Within PBEsol, Al3GaO6 (space group R-3, rhombohedral) is found to have a computed minimum direct energy gap of 4.754 eV. Measurements on Al3GaO6 (alloy, R-3c) find a band gap of 7.88 eV (film, XPS energy-loss onset). Within HSE06+D3(BJ), a (11-20)-oriented surface of B2AlAsSb2 (space group P3m1, trigonal) (3.8 Å film) is found to have a computed minimum direct energy gap of 1.937 eV.